DFT results

Formula	Space group	Case	Method	Remark	Result	experimental value
S2 V1	-	freestanding sheet, two layers, parallel, S over a hollow	DFT (LDA)	-	DOS near E$_F$ (about ±0.2 eV) 0.936 states/eV per atom; spin polarization around the Fermi energy -4.67 %; largest single-site spin moment (m$_{max}$) 0.137 μB	-
Mo2 S1 Se2 Te1	R3m	1 + 1 superlattice	LAK	-	electron band mass 0.69 m_0	-
Al1 B2 N4 Sc1	P3m1	1 + 1 superlattice	DFT-PBEsol	-	direction-averaged hole mass m$_h$ (harmonic mean) 0.790 m_0	-
Ge4 S2 Se1 Te1	Pm	2 + 2 superlattice	DFT (LDA)	doubtful: it includes the strain energy of another functional's geometry	formation energy -0.18 eV per atom	-
Bi1 Sb1 Se2 Te1	-	freestanding sheet, two layers, turned 180°, Se over Te	HSEsol	-	theoretical E$_g$ (direct) 1.004 eV	-
Na6ZnAl2	C2/m	-	DFT-PBEsol	-	DOS near E$_F$ (about ±0.4 eV) 0.460 states/eV per atom	-
ordered Hf$_{0.5}$Zr$_{0.5}$H$_2$	R$\bar{3}$m	-	DFT (LDA)	doubtful: it includes the strain energy of another functional's geometry	formation energy -0.80 eV per atom	-
TiNiCo2Si2	Pmc21	1 + 1 superlattice	DFT-PBEsol	-	V/N 11.8 Å³ per atom	-
ordered AlTe$_{0.5}$Se$_{0.5}$	-	freestanding sheet	PBEsol+D3(BJ)	doubtful: it includes the strain energy of another functional's geometry	formation energy -0.29 eV per atom	-
C15 HfV$_2$	Fd$\bar{3}$m	-	DFT-r2SCAN	-	V/N 16.1 Å³ per atom	volume 16.97 Å³/atom (diffraction)
Cu1 Hg1 Li2 Sb2	P3m1	1 + 1 superlattice	DFT-PBEsol	-	V/N 20.3 Å³ per atom	-
As1 In4 P2 Sb1	P$\bar{4}$m2	1 + 1 superlattice	WC	doubtful: it includes the strain energy of another functional's geometry	formation energy -0.15 eV per atom	-
As1 Ga4 P2 Sb1	Pm	2 + 2 superlattice	PET-OMAD-S (machine-learned potential)	-	formation energy -0.27 eV per atom	-
Al2 As1 In2 P2 Sb1	Pmm2	1 + 1 superlattice	DFT-PBE	doubtful	direction-averaged hole mass m$_h$ (harmonic mean) 0.376 m_0	-
C1 N1 Nb1 Ta1	Pmm2	2 + 2 superlattice	MACE-MPA-0 (machine-learned potential)	-	formation energy -0.64 eV per atom	-
Cd1 Cs2 F6 Pb1	R$\bar{3}$m	2 + 2 superlattice	PET-MAD-S 1.6 (machine-learned potential)	-	V/N 20.0 Å³ per atom	-
As2 Ba1 Pt2 Sr1	P$\bar{6}$m2	2 + 2 superlattice	PET-OMAD-S (machine-learned potential)	-	bulk elastic modulus 73 GPa	-
HfSeTe	-	sheet, two layers, turned 180°, Te over Hf	PBE+D3(BJ)	-	theoretical E$_{gap}$ 0.00 eV	-
Zn2TeS	Cm	-	Stillinger-Weber (force field)	-	V/N 24.2 Å³ per atom	-
ZrTiTa2W2	Pmma	1 + 1 superlattice	DFT-r2SCAN	-	DOS near E$_F$ (about ±0.4 eV) 0.697 states/eV per atom	-
Ba2AsPBr2	Pc	4 + 4 superlattice	DFT (LDA)	doubtful: it includes the strain energy of another functional's geometry	formation energy -1.09 eV per atom	-
Cd3 Se2 Te2 Zn1	Pm	-	Stillinger-Weber (force field)	-	V/N 29.4 Å³ per atom	-
Cs2SnBr3Cl3	R3m	1 + 1 superlattice	MS2	doubtful: it includes the strain energy of another functional's geometry	formation energy -1.57 eV per atom	-
Al1 As1 Ga1 P1	R3m	2 + 2 superlattice	PBE+D3	-	theoretical E$_{gap}$ 1.20 eV	-
Se4 Sn1 V1	P$\bar{3}$m1	-	RPBE	doubtful: it includes the strain energy of another functional's geometry	formation energy -0.32 eV per atom	-
Co1 Cu1 Ge2 Mn2	P$\bar{6}$m2	-	PET-OMat-S (machine-learned potential)	-	V/N 12.8 Å³ per atom	-
Ba1 Hf2 O6 Sr1	P4/mmm	-	DFT-PBEsol	-	lattice parameter a 4.141 Å; c 8.282 Å; density ρ 7.925 g/cm3; mean distance to the closest neighbouring atom 2.234 Å; average bond length from Hf to its 6 closest atoms 2.071 Å	-
Al1 In1 N3 Sc1	Imm2	-	DFT-PBE	-	lattice parameter a 3.127 Å; unit cell dimension b 4.529 Å; c 9.402 Å; density ρ 5.706 g/cm3; mean distance to the closest neighbouring atom 2.141 Å; average bond length from Al to its 6 closest atoms 2.155 Å	-
ordered In$_{0.5}$Ga$_{0.5}$Se	-	freestanding sheet, two layers, turned 180°, Se over Se	r2SCAN+rVV10	doubtful	E$_{vac}$ − E$_{CBM}$ 4.54 eV	-
C1 Hf2	P4$_2$/mnm	-	DFT-PBE	-	DOS near E$_F$ (about ±0.4 eV) 0.568 states/eV per atom	-
ZrSSe	-	sheet, two layers, turned 180°, S over S	optB88-vdW	doubtful	ionization energy 6.03 eV	-
Hf1 Nb1 S8 Ta1 Zr1	Pm	2 + 2 superlattice	PBE+D3(BJ)	-	V/N 19.8 Å³ per atom	-